DFT results

Q: What does MACE-MPA-0 (machine-learned potential) give for Ni4Pt2Si3 (Amm2) (uniaxial strain ε = +1% along [010])?
A: The volume is 12.7 Å³ per atom.

Task: estimate the PBEsol result for WReO6 (P4/mmm) (4 GPa).
Answer: volume 13.4 Å³ per atom

Q: What does SevenNet-l3i5 (machine-learned potential) give for CoNiGeSi (P21) (biaxially strained by -0.8% in the (001) plane)?
A: The volume is 11.9 Å³ per atom.

Task: estimate the rev-vdW-DF2 result for W2MoSnS8 (P-6m2).
Answer: volume 19.0 Å³ per atom

Task: estimate the PET-MAD-S 1.6 (machine-learned potential) result for Zr2Ti4NbN7 (R-3m) (12 GPa).
Answer: volume 10.0 Å³ per atom

Task: estimate the PET-OMAD-S (machine-learned potential) result for CdHgZn6S8 (P3m1).
Answer: volume 20.6 Å³ per atom

Q: What does GFN1-xTB (tight binding) give for rock-salt PbSe?
A: The volume is 26.0 Å³ per atom.
When it is measured, the volume is 28.45 Å³/atom (120 K, diffraction).

Task: estimate the EAM (force field) result for Fe7Pd (Cmmm) (uniaxial strain ε = -1% along [100]).
Answer: volume 12.1 Å³ per atom

Q: What does LDA give for Cd4SSe2Te (Pm) (biaxially strained by -1% in the (001) plane)?
A: The volume is 27.9 Å³ per atom.

Task: estimate the PET-MAD-S 1.6 (machine-learned potential) result for CsPbI2Br (P4/mmm) (at 1 GPa).
Answer: volume 45.4 Å³ per atom
Experiment gives CsPbI2Br (P21/m) at ambient pressure a volume of 48.16 Å³/atom (295 K, diffraction).

Q: What does LDA give for Al7PAs5Sb (R3m)?
A: The volume is 22.8 Å³ per atom.

Q: What does PET-OMat-S (machine-learned potential) give for Pb4S2SeTe (Cmmm)?
A: The volume is 30.0 Å³ per atom.

Q: What does PET-OMat-S (machine-learned potential) give for gamma-TiH (P42/mmc) (at 2.5 GPa)?
A: The volume is 9.8 Å³ per atom.

Task: estimate the PBE result for V4CP2 (P-62m) (uniaxial strain ε = -4.5% along [11-20]).
Answer: volume 11.6 Å³ per atom

Task: estimate the PBEsol result for InGa3N4 (P63mc).
Answer: volume 12.3 Å³ per atom

Q: What does PBEsol give for MoFe2B4 (Immm) (-1.5% uniaxial strain along [001])?
A: The volume is 8.0 Å³ per atom.
When unstrained MoFe2B4 (Immm) is measured, the volume is 8.47 Å³/atom (diffraction).